Relaxed structures from a DFT study of Re on In's site in InAs (F-43m)

They can include metastable forms and reference structures, such as a clean host or a free molecule. Learned potentials proposed many of the starting structures, and made any amorphous part.

A periodic cell (As27In26Re, charge -2), relaxed in DD-RSH-CAM:
54
Lattice="9.1235 0 -9.1235 0 9.1235 -9.1235 9.1235 9.1235 0" pbc="T T T"
In 12.156 12.126 -18.204
In 15.274 15.28 -18.219
As 16.966 16.918 -16.986
As 10.607 10.504 -16.767
As 13.696 13.714 -16.751
In 18.206 15.284 -15.283
In 15.309 18.191 -15.307
In 9.181 12.13 -15.221
In 15.199 12.196 -15.204
In 12.198 15.215 -15.191
As 10.644 7.591 -13.697
As 7.602 10.643 -13.707
As 13.683 10.663 -13.701
As 10.645 13.714 -13.689
As 16.752 13.708 -13.695
As 13.697 16.797 -13.692
In 12.157 6.078 -12.156
In 9.133 9.134 -12.181
In 6.093 12.163 -12.166
In 12.184 12.197 -12.18
In 15.191 15.21 -12.192
In 18.201 12.108 -12.147
In 9.17 15.278 -12.119
In 12.078 18.191 -12.084
As 10.644 4.521 -10.65
As 7.609 7.598 -10.653
As 13.698 7.6 -10.657
As 4.55 10.641 -10.659
As 10.653 10.66 -10.652
As 7.601 13.712 -10.665
As 16.81 10.441 -10.592
As 13.694 13.707 -10.623
As 10.396 16.919 -10.429
In 15.252 12.102 -9.188
In 12.096 15.287 -9.179
Re 9.154 0.177 -9.111
In 9.133 6.063 -9.13
In 6.079 9.133 -9.13
In 12.185 9.133 -9.132
In 9.129 12.204 -9.132
As 7.615 4.521 -7.618
As 4.56 7.594 -7.617
As 10.653 7.6 -7.609
As 13.712 10.644 -7.604
As 7.607 10.659 -7.609
As 10.659 13.713 -7.602
In 6.106 6.078 -6.11
In 3.058 9.127 -6.074
In 9.13 9.134 -6.079
In 12.173 12.168 -6.096
As 4.571 4.566 -4.57
As 7.607 7.598 -4.569
As 10.662 10.647 -4.558
In 6.074 9.145 -3.07

A periodic cell (As27In26Re, charge -4), relaxed in DD-RSH-CAM:
54
Lattice="9.1235 0 -9.1235 0 9.1235 -9.1235 9.1235 9.1235 0" pbc="T T T"
In 12.146 12.122 -18.183
In 15.327 15.29 -18.137
As 17.005 17.015 -17
As 10.615 10.523 -16.767
As 13.701 13.7 -16.742
In 18.136 15.28 -15.327
In 15.308 18.185 -15.305
In 12.17 9.136 -15.2
In 9.203 12.122 -15.236
In 15.189 12.184 -15.186
In 12.194 15.183 -15.194
As 10.623 7.563 -13.719
As 7.607 10.645 -13.705
As 13.694 10.651 -13.683
As 10.649 13.699 -13.686
As 16.74 13.702 -13.696
As 13.696 16.783 -13.695
In 9.139 9.117 -12.192
In 18.171 12.097 -12.158
In 6.111 12.182 -12.154
In 12.193 12.187 -12.187
In 15.185 15.179 -12.191
In 12.142 6.084 -12.142
In 9.244 15.286 -12.068
In 12.085 18.193 -12.095
As 10.636 4.493 -10.654
As 7.602 7.591 -10.656
As 4.555 10.648 -10.659
As 10.65 10.653 -10.652
As 13.719 7.566 -10.628
As 16.798 10.478 -10.606
As 7.612 13.737 -10.65
As 13.68 13.708 -10.629
As 10.388 17.015 -10.406
In 15.241 12.096 -9.228
In 12.048 15.291 -9.236
Re 9.151 0.272 -9.125
In 9.127 6.04 -9.134
In 6.066 9.122 -9.122
In 12.193 9.118 -9.14
In 9.133 12.215 -9.126
As 7.607 4.493 -7.627
As 4.538 7.574 -7.631
As 10.652 7.587 -7.611
As 13.713 10.64 -7.611
As 7.605 10.657 -7.608
As 10.657 13.729 -7.601
In 6.116 6.085 -6.125
In 9.122 9.119 -6.073
In 12.171 12.175 -6.108
As 4.573 4.576 -4.568
As 7.633 7.566 -4.55
As 10.66 10.646 -4.568
In 6.092 9.128 -3.051

A periodic cell (As27In26Re, charge -3, net moment 1 μB), relaxed in DD-RSH-CAM:
54
Lattice="9.1235 0 -9.1235 0 9.1235 -9.1235 9.1235 9.1235 0" pbc="T T T"
In 12.144 12.126 -18.179
In 15.293 15.268 -18.182
As 16.982 16.925 -16.987
As 10.583 10.519 -16.782
As 13.695 13.706 -16.738
In 18.177 15.266 -15.296
In 15.316 18.177 -15.313
In 12.159 9.146 -15.213
In 9.194 12.131 -15.224
In 15.191 12.187 -15.19
In 12.2 15.206 -15.184
As 10.635 7.577 -13.711
As 7.604 10.641 -13.71
As 13.689 10.643 -13.691
As 10.652 13.705 -13.686
As 16.737 13.707 -13.691
As 13.691 16.806 -13.689
In 9.135 9.123 -12.187
In 15.223 9.151 -12.165
In 6.09 12.152 -12.157
In 12.192 12.185 -12.186
In 15.181 15.204 -12.195
In 12.152 6.084 -12.149
In 18.175 12.113 -12.144
In 9.199 15.262 -12.094
In 12.06 18.175 -12.069
As 7.604 7.594 -10.65
As 10.653 10.652 -10.652
As 7.598 13.706 -10.659
As 10.643 4.512 -10.65
As 13.714 7.584 -10.642
As 16.816 10.479 -10.574
As 4.537 10.637 -10.649
As 13.686 13.708 -10.633
As 10.381 16.925 -10.406
In 15.243 12.111 -9.207
In 12.075 15.271 -9.201
Re 9.143 0.183 -9.113
In 9.13 6.052 -9.127
In 6.067 9.124 -9.121
In 12.191 9.123 -9.133
In 9.128 12.201 -9.127
As 7.606 4.513 -7.613
As 4.539 7.581 -7.62
As 10.652 7.595 -7.605
As 13.717 10.642 -7.606
As 7.603 10.651 -7.604
As 10.66 13.704 -7.594
In 6.104 6.085 -6.108
In 9.123 9.123 -6.066
In 12.17 12.155 -6.09
As 4.568 4.562 -4.564
As 7.616 7.58 -4.547
As 10.651 10.643 -4.545

A periodic cell (As27In26Re, charge -1, net moment 1 μB), relaxed in DD-RSH-CAM:
54
Lattice="9.1235 0 -9.1235 0 9.1235 -9.1235 9.1235 9.1235 0" pbc="T T T"
In 12.148 12.131 -18.227
As 16.902 16.881 -16.917
As 10.572 10.509 -16.807
As 13.694 13.7 -16.751
In 18.232 15.268 -15.258
In 15.273 18.227 -15.272
In 12.171 9.144 -15.214
In 9.16 12.134 -15.233
In 15.209 12.189 -15.211
In 12.187 15.211 -15.203
As 10.653 7.607 -13.695
As 7.606 10.649 -13.699
As 13.69 10.666 -13.696
As 10.643 13.7 -13.691
As 16.751 13.699 -13.695
As 13.694 16.771 -13.693
In 12.164 6.087 -12.163
In 9.131 9.133 -12.177
In 15.213 9.145 -12.175
In 12.176 12.188 -12.174
In 15.201 15.209 -12.182
In 12.113 18.227 -12.115
As 10.649 4.545 -10.65
As 7.609 7.602 -10.654
As 13.693 7.609 -10.657
As 4.563 10.648 -10.656
As 10.651 10.657 -10.652
As 7.606 13.704 -10.659
As 16.822 10.482 -10.57
As 13.691 13.698 -10.63
As 10.468 16.879 -10.488
In 15.248 12.123 -9.157
In 12.125 15.269 -9.151
Re 9.139 0.08 -9.127
In 9.133 6.076 -9.131
In 15.254 6.138 -9.115
In 6.087 9.133 -9.132
In 12.177 9.133 -9.13
In 9.13 12.191 -9.132
As 7.615 4.544 -7.613
As 4.568 7.608 -7.609
As 10.653 7.603 -7.609
As 13.698 10.649 -7.607
As 7.609 10.657 -7.61
As 10.654 13.705 -7.606
In 3.05 3.054 -6.09
In 6.1 6.087 -6.101
In 9.132 9.134 -6.085
As 4.571 4.574 -4.57
As 7.607 7.608 -4.571
As 10.656 10.651 -4.566
In 6.091 3.05 -3.047
In 9.152 6.136 -3.014
In 9.105 12.127 -3.02

A periodic cell (As27In26Re, charge +3, net moment 3 μB), relaxed in DD-RSH-CAM:
54
Lattice="9.1235 0 -9.1235 0 9.1235 -9.1235 9.1235 9.1235 0" pbc="T T T"
As 10.489 10.516 -16.885
As 16.831 16.834 -16.831
As 13.68 13.669 -16.722
As 10.64 7.608 -13.674
As 7.608 10.634 -13.67
As 13.684 10.656 -13.685
As 10.65 13.671 -13.688
As 16.725 13.672 -13.68
As 13.687 16.721 -13.683
In 6.086 6.087 -12.162
In 9.12 9.132 -12.149
In 12.155 12.172 -12.149
As 10.637 4.588 -10.641
As 7.598 7.592 -10.648
As 13.675 7.606 -10.64
As 4.578 10.635 -10.641
As 10.641 10.628 -10.641
As 7.609 13.665 -10.64
As 13.691 13.671 -10.643
As 16.874 10.526 -10.49
As 10.546 16.834 -10.532
In 6.082 3.051 -9.064
In 3.051 6.08 -9.078
In 9.122 6.115 -9.124
In 6.097 9.133 -9.128
In 12.15 9.132 -9.118
In 9.123 12.162 -9.123
Re 9.12 18.204 -9.126
As 7.608 4.588 -7.605
As 4.574 7.61 -7.606
As 10.648 7.589 -7.598
As 7.606 10.628 -7.605
As 13.669 10.632 -7.606
As 10.636 13.664 -7.608
In 6.077 0.046 -6.074
In 3.045 3.05 -6.076
In 9.073 3.053 -6.08
In 0.039 6.082 -6.076
In 6.071 6.09 -6.069
In 12.164 6.092 -6.081
In 3.034 9.111 -6.089
In 9.126 9.131 -6.095
In 6.096 12.172 -6.091
As 4.559 4.557 -4.564
As 7.607 7.605 -4.569
As 10.638 10.632 -4.576
In 3.053 6.089 -3.052
In 3.049 0.046 -3.046
In 0.052 3.05 -3.041
In 6.077 3.055 -3.048
In 9.092 6.086 -3.042
In 6.09 9.115 -3.032
In 3.042 3.054 -0.057
In 6.077 6.082 -0.037

A periodic cell (As27In26Re, net moment 2 μB), relaxed in DD-RSH-CAM:
54
Lattice="9.1235 0 -9.1235 0 9.1235 -9.1235 9.1235 9.1235 0" pbc="T T T"
As 16.88 16.856 -16.884
As 10.572 10.488 -16.776
As 13.687 13.693 -16.739
In 9.133 6.122 -15.225
In 6.132 9.12 -15.248
In 9.13 12.149 -15.207
In 15.204 12.173 -15.211
In 12.177 15.21 -15.2
As 10.65 7.601 -13.669
As 7.608 10.639 -13.682
As 13.683 10.663 -13.686
As 10.647 13.695 -13.678
As 16.729 13.693 -13.689
As 13.686 16.757 -13.684
In 12.161 6.069 -12.151
In 9.127 9.125 -12.155
In 12.168 12.174 -12.156
In 15.194 15.208 -12.166
As 10.638 4.541 -10.629
As 7.6 7.598 -10.645
As 13.68 7.599 -10.646
As 16.8 10.467 -10.594
As 4.56 10.641 -10.645
As 10.646 10.648 -10.64
As 7.604 13.688 -10.649
As 13.684 13.691 -10.622
As 10.483 16.86 -10.493
Re 9.123 0.079 -9.12
In 3.003 6.124 -9.118
In 9.123 6.083 -9.122
In 6.082 9.124 -9.123
In 12.166 9.124 -9.122
In 3.023 12.128 -9.106
In 15.234 12.122 -9.133
In 9.122 12.171 -9.124
As 7.611 4.54 -7.613
As 4.566 7.601 -7.599
As 10.647 7.598 -7.602
As 7.6 10.647 -7.606
As 13.685 10.642 -7.6
As 10.64 13.687 -7.599
In 3.041 3.048 -6.077
In 6.087 6.068 -6.094
In 3.055 9.118 -6.062
In 9.12 9.122 -6.089
As 4.562 4.561 -4.56
As 7.597 7.597 -4.576
As 10.639 10.638 -4.566
In 6.064 9.113 -3.066
In 6.085 3.043 -3.043
In 9.12 6.118 -3.021
In 12.117 9.12 -2.996
In 9.127 12.144 -3.03
In 6.117 6.118 -0.001

A periodic cell (As27In26Re), relaxed in DD-RSH-CAM:
54
Lattice="9.1235 0 -9.1235 0 9.1235 -9.1235 9.1235 9.1235 0" pbc="T T T"
As 10.511 10.509 -16.856
As 16.848 16.846 -16.849
As 13.679 13.68 -16.736
In 9.124 6.114 -15.221
In 12.143 9.133 -15.224
In 9.126 12.137 -15.231
In 12.172 15.211 -15.201
As 10.65 7.605 -13.678
As 7.608 10.645 -13.675
As 13.684 10.666 -13.685
As 10.639 13.681 -13.69
As 16.736 13.682 -13.679
As 13.686 16.754 -13.683
In 9.126 9.121 -12.157
In 12.162 12.176 -12.154
In 15.201 15.209 -12.166
In 15.225 9.133 -12.147
As 10.646 4.56 -10.646
As 7.604 7.596 -10.642
As 13.682 7.606 -10.649
As 4.568 10.644 -10.639
As 10.643 10.645 -10.64
As 7.606 13.692 -10.643
As 13.692 13.681 -10.628
As 16.858 10.508 -10.514
As 10.521 16.846 -10.521
In 6.115 3.008 -9.121
In 3.019 6.114 -9.12
In 9.124 6.077 -9.122
In 15.227 6.111 -9.122
In 6.085 9.12 -9.123
In 12.163 9.12 -9.122
In 3.01 12.133 -9.121
In 9.123 12.172 -9.122
Re 9.121 18.217 -9.124
As 7.601 4.56 -7.6
As 4.565 7.606 -7.597
As 10.643 7.596 -7.604
As 7.603 10.645 -7.606
As 13.68 10.643 -7.606
As 10.64 13.692 -7.603
In 6.114 0.014 -6.109
In 3.041 3.048 -6.084
In 6.08 6.077 -6.081
In 9.122 9.121 -6.087
In 6.09 12.176 -6.087
As 4.561 4.556 -4.561
As 7.597 7.604 -4.568
As 10.638 10.644 -4.57
In 3.011 0.015 -3.011
In 0 3.013 -3.012
In 6.084 3.048 -3.037
In 3.045 6.077 -3.039
In 9.126 6.112 -3.024

A periodic cell (As27In26Re, charge +1, net moment 3 μB), relaxed in DD-RSH-CAM:
54
Lattice="9.1235 0 -9.1235 0 9.1235 -9.1235 9.1235 9.1235 0" pbc="T T T"
As 10.575 10.479 -16.788
As 16.837 16.849 -16.848
As 13.688 13.691 -16.732
In 9.149 6.116 -15.211
In 9.123 12.15 -15.205
As 10.652 7.607 -13.667
As 7.616 10.641 -13.668
As 13.685 10.677 -13.684
As 10.645 13.692 -13.679
As 16.732 13.69 -13.688
As 13.686 16.736 -13.684
In 6.083 6.083 -12.161
In 12.159 12.173 -12.153
In 9.129 9.118 -12.146
As 13.668 7.604 -10.654
As 10.634 4.544 -10.631
As 7.603 7.595 -10.642
As 16.791 10.465 -10.582
As 4.575 10.639 -10.631
As 10.643 10.648 -10.642
As 7.608 13.689 -10.642
As 13.684 13.689 -10.632
As 10.522 16.848 -10.533
Re 9.123 0.036 -9.124
In 6.097 3.02 -9.106
In 3.032 6.115 -9.091
In 9.124 6.085 -9.122
In 6.098 9.118 -9.117
In 12.149 9.117 -9.129
In 3.034 12.146 -9.127
In 9.121 12.164 -9.125
As 7.618 4.544 -7.609
As 4.577 7.608 -7.592
As 10.644 7.595 -7.603
As 7.603 10.649 -7.604
As 13.67 10.637 -7.613
As 10.635 13.688 -7.607
In 6.096 0.047 -6.089
In 3.041 3.053 -6.082
In 6.086 6.064 -6.086
In 12.166 6.085 -6.083
In 9.117 9.117 -6.099
In 6.09 12.173 -6.091
In 3.071 9.113 -6.048
As 4.561 4.555 -4.561
As 7.594 7.603 -4.58
As 10.632 10.638 -4.579
In 6.05 9.106 -3.076
In 3.032 0.047 -3.03
In 0.013 3.023 -3.032
In 6.083 3.051 -3.039
In 3.037 6.064 -3.036
In 9.102 6.11 -3.038
In 6.089 6.11 -0.027
